Task: estimate the r²SCAN result for monoclinic ordered Hg₀.₄Zn₀.₆Te(010) (space group Cm, no. 8) (6.6 Å film).
Answer: surface energy 0.25 J/m2

Measurements on InSe (P63/mmc) find a band gap of 1.34 eV (as the energy of the lowest free exciton, at 17 K, by optical absorption, on a single crystal).
Task: estimate the r2SCAN+rVV10 result for vanadium substituting for selenium in beta-InSe (1 in 16) (remark: doubtful: the moment doesn't fit the electron count, so bands are partly filled on this k-mesh).
Answer: calculated widest gap near the Fermi level 0.215 eV and calculated gap between filled and empty levels 0.000 eV

Task: estimate the r²SCAN result for W4Ta7Mo5 (space group P-43m).
Answer: volume 16.6 Å³/atom

Task: estimate the HSE12s result for the Pt_Ag defect in rhombohedral Ag₂AuCa₄ (space group R3̄m, no. 166) (1 in 8).
Answer: density of states within about 0.4 eV of the Fermi level 0.569 states/eV per atom

Q: What does r2SCAN+D3(BJ) give for tetragonal Y₂Be₂SiO₇(100) (space group P4̄2₁m, no. 113) (10.9 Å film)?
A: The ionization energy is 5.99 eV.

Task: estimate the HSEsol result for the Krᵢ⁰ defect in tetragonal BiAg₄Ba₂As₃ (space group P4̄m2, no. 115) (30-atom cell).
Answer: density of states within about 0.4 eV of the Fermi level 0.204 states/eV per atom

Q: What does r²SCAN give for monoclinic MgKAsO₄ (space group C2, no. 5)?
A: The calculated band gap is 4.65 eV.

Q: What does PBEsol+SOC give for cubic CoUPbBaO₆ (space group F4̄3m, no. 216) (remark: doubtful)?
A: The density of states within about 0.4 eV of the Fermi level is 0.570 states/eV per atom.

Task: estimate the HSE result for orthorhombic Ca₂SrTe₃(010) (space group Immm, no. 71) (9.6 Å film).
Answer: calculated smallest direct gap 2.630 eV

Task: estimate the GGA-PBEsol result for orthorhombic RhNbAs₂(001) (space group Pnma, no. 62) (12.7 Å film).
Answer: calculated band gap 0.00 eV

Task: estimate the GGA-PBEsol result for the (0001) surface of PtNi2Sn4 (space group R-3m) (8.9 Å film).
Answer: calculated band gap 0.00 eV

Q: What does r²SCAN give for the (010) surface of MgRhSi2 (space group Cmcm) (8.9 Å film)?
A: The surface energy is 1.23 J/m2.

Task: estimate the PET-OMat-S (machine-learned potential) result for a neutral Au-on-Cu antisite in RhAuCuZn (space group F-43m) (32-atom cell, from the pure elements).
Answer: defect formation energy 0.55 eV

Q: What does r²SCAN give for orthorhombic CrCoP₂ (space group Pmc2₁, no. 26)?
A: The density of states within about 0.4 eV of the Fermi level is 0.409 states/eV per atom, the spin polarisation near the Fermi level is -17.22 % and the largest spin moment on one atom is 1.486 μB.

Task: estimate the mTASK result for a nanosheet of monoclinic Mo₄NbSSe₉ (space group Cm, no. 8) (2 layers) (remark: doubtful).
Answer: work function 5.42 eV

Q: What does rVV10 give for the Te_Mo⁰ defect (next to 2 S, 3 Se and 1 Te) in monoclinic ordered MoS₀.₅Se₁.₂₅Te₀.₂₅ (space group Pm, no. 6) (24-atom cell)?
A: The calculated gap between filled and empty levels is 0.000 eV.

Task: estimate the r²SCAN result for tetragonal Pd₄Pt (space group I4/m, no. 87).
Answer: volume 15.0 Å³/atom

Q: What does HSE give for orthorhombic InAg₃Mg₂ (space group Cmmm, no. 65)?
A: The calculated band gap is 0.00 eV.

Q: What does HSE give for the (100) surface of Cs2CuAuI6 (space group I4/mmm) (4.0 Å film)?
A: The mean distance to the nearest neighbour is 2.839 Å, the distance between the film's outermost nuclei is 3.746 Å and the shortest distance between two atoms is 2.406 Å.

Q: What does HSE give for orthorhombic YAsS (space group Pnma, no. 62)?
A: The calculated widest gap near the Fermi level is 0.287 eV and the calculated gap between filled and empty levels is 0.287 eV.

Q: What does SevenNet-0 (machine-learned potential) give for tetragonal Ti₃NbHfC₅(110) (space group I4mm, no. 107) (8.8 Å film)?
A: The surface energy is 1.71 J/m2.

Q: What does HSE give for monoclinic MgKSbBr₂Cl₄ (space group C2, no. 5)?
A: The elastic Debye temperature is 148.5 K.

Q: What does r2SCAN+D3(BJ) give for the Sᵢ⁰ defect in trigonal TaHfSSe₃ (space group P3m1, no. 156) (24-atom cell)?
A: The largest shift of a host atom is 1.065 Å.

Q: What does GGA-PBEsol give for the P_Ge defect in monoclinic ordered Ge₀.₁₂₅Si₀.₈₇₅ (space group C2/m, no. 12) (1 in 6) (remark: doubtful)?
A: The substitution energy is 0.16 eV.